Within r²SCAN+D4, averaged at 300 K, YHS (space group P-6m2) is found to have a mean hole mass of 0.28 mₑ.
Within r²SCAN+rVV10, averaged at 300 K, Cd3PCl3 (space group P-3m1) is found to have a mean hole mass of 22.26 mₑ.
Cu3Ga5As2Se6 (space group P-42m) was studied in a calculation of effective masses (r²SCAN on HSE06's structure, without spin-orbit coupling), where its mean hole mass equals 0.81 mₑ, its density-of-states mass of the electrons equals 0.07 mₑ, its electron mass in the lightest direction equals 0.07 mₑ, its electron mass in the heaviest direction equals 0.08 mₑ, its electrons' distance to the next band at their edge equals 1.41 eV and its density-of-states mass of the holes equals 2.00 mₑ.
Within a calculation of effective masses (r²SCAN on HSE06+D3's structure, without spin-orbit coupling), SnS2 (space group Pmmn) is found to have a mean hole mass of 1.17 mₑ, a density-of-states mass of the electrons of 1.45 mₑ, an electron mass in the lightest direction of 0.75 mₑ, an electron mass in the heaviest direction of 4.19 mₑ, an electrons' distance to the next band at their edge of 0.00 eV and a density-of-states mass of the holes of 2.54 mₑ.
BaPb2S3 (space group C2/m) was studied in r²SCAN+rVV10, averaged at 300 K, where its mean hole mass equals 0.35 mₑ.
Within a calculation of effective masses (r²SCAN on HSE06's structure, without spin-orbit coupling), CuZn4PS3 (space group P3m1) is found to have a mean hole mass of 0.28 mₑ, a density-of-states mass of the electrons of 0.17 mₑ, an electron mass in the lightest direction of 0.18 mₑ, an electron mass in the heaviest direction of 0.20 mₑ, an electrons' distance to the next band at their edge of 0.71 eV and a density-of-states mass of the holes of 1.13 mₑ.
LiH2PO2 (space group C2/m) was studied in r²SCAN+D4, averaged at 300 K, where its mean hole mass equals 4.79 mₑ.
MoTeSe (space group P63mc) was studied in a calculation of effective masses (r²SCAN on HSE06+D3's structure, without spin-orbit coupling), where its mean hole mass equals 1.02 mₑ, its density-of-states mass of the electrons equals 1.59 mₑ, its electron mass in the lightest direction equals 0.44 mₑ, its electron mass in the heaviest direction equals 0.50 mₑ, its electrons' distance to the next band at their edge equals 0.85 eV and its density-of-states mass of the holes equals 1.14 mₑ.
InGaSi2Te6 (space group R3) was studied in r²SCAN+rVV10, averaged at 300 K, where its mean hole mass equals 0.56 mₑ.
Tl3VO4 (space group Imm2) was studied in r²SCAN+rVV10, averaged at 300 K, where its mean hole mass equals 0.89 mₑ.
Within r²SCAN, averaged at 300 K, Pb2HgBr6 (space group R-3) is found to have a mean hole mass of 2.31 mₑ.
Within r²SCAN+rVV10, averaged at 300 K, PbSb2S4 (space group R-3m) is found to have a mean hole mass of 0.75 mₑ.
defect chalcopyrite CdGa2S4 (space group I-4) was studied in r²SCAN, averaged at 300 K, where its mean hole mass equals 1.33 mₑ. In the lab, it shows a hole mass of 0.59 m_e (single crystal, 10 K, analysis of measured exciton spectra).
BaAg2S2 (space group P-3m1) was studied in r²SCAN, averaged at 300 K, where its mean hole mass equals 0.79 mₑ.
Within r²SCAN+rVV10, averaged at 300 K, BaAl2Te4 (space group P4/nbm) is found to have a mean hole mass of 0.81 mₑ.
Within r²SCAN, averaged at 300 K, SnGeO3 (space group P-31m) is found to have a mean hole mass of 1.36 mₑ.
Cu3TaTe4 (space group P-43m) was studied in r²SCAN+rVV10, averaged at 300 K, where its mean hole mass equals 0.56 mₑ.
Within r²SCAN, averaged at 300 K, Mg2PtTe2I4 (space group P-3m1) is found to have a mean hole mass of 1.14 mₑ.
NiCr2Se3S (space group Cm) was studied in r²SCAN, averaged at 300 K, where its mean hole mass equals 0.80 mₑ.
Within r²SCAN, averaged at 300 K, CaSnS2 (space group I41/amd) is found to have a mean hole mass of 0.15 mₑ.
MoAs2Te2 (space group P3m1) was studied in r²SCAN+D4, averaged at 300 K, where its mean hole mass equals 1.87 mₑ.
Within r²SCAN+rVV10, averaged at 300 K, AsSI (space group P21/c) is found to have a mean hole mass of 1.80 mₑ.
Within r²SCAN, averaged at 300 K, Cu2SiSe3 (space group Cc) is found to have a mean hole mass of 0.63 mₑ.
Within a calculation of effective masses (r²SCAN on HSE06's structure, without spin-orbit coupling), GaSbO4 (space group P-421m) is found to have a mean hole mass of 1.55 mₑ, a density-of-states mass of the electrons of 0.26 mₑ, an electron mass in the lightest direction of 0.23 mₑ, an electron mass in the heaviest direction of 0.28 mₑ, an electrons' distance to the next band at their edge of 4.22 eV and a density-of-states mass of the holes of 1.50 mₑ.
SrZnO2 (space group Pnma) was studied in r²SCAN, averaged at 300 K, where its mean hole mass equals 2.21 mₑ.
Ba2PtTiO6 (space group Fm-3m) was studied in a calculation of effective masses (r²SCAN on HSE06's structure, without spin-orbit coupling), where its mean hole mass equals 2.507 mₑ, its density-of-states mass of the electrons equals 3.822 mₑ, its electron mass in the lightest direction equals 0.41 mₑ, its electron mass in the heaviest direction equals 0.41 mₑ, its electrons' distance to the next band at their edge equals 0.00 eV and its density-of-states mass of the holes equals 11.025 mₑ.
Within r²SCAN, averaged at 300 K, CuGaCl4 (space group P-42c) is found to have a mean hole mass of 18.19 mₑ.
Li2SrTa2O7 (space group I4/mmm) was studied in a calculation of effective masses (r²SCAN on HSE06's structure, without spin-orbit coupling), where its mean hole mass equals 2.74 mₑ, its density-of-states mass of the electrons equals 1.19 mₑ, its electron mass in the lightest direction equals 0.31 mₑ, its electrons' distance to the next band at their edge equals 0.12 eV, its density-of-states mass of the holes equals 3.83 mₑ and its hole mass in the lightest direction equals 2.30 mₑ.
monoclinic LaS2 was studied in r²SCAN, averaged at 300 K, where its mean hole mass equals 0.56 mₑ.
Within r²SCAN, averaged at 300 K, SrPoO3 (space group Pnma) is found to have a mean hole mass of 0.15 mₑ.
Within r²SCAN+rVV10, averaged at 300 K, In3ICl2 (space group Cmcm) is found to have a mean hole mass of 0.33 mₑ.
Ba4ZnTiTa2O12 (space group P4/mmm) was studied in r²SCAN, averaged at 300 K, where its mean hole mass equals 0.84 mₑ.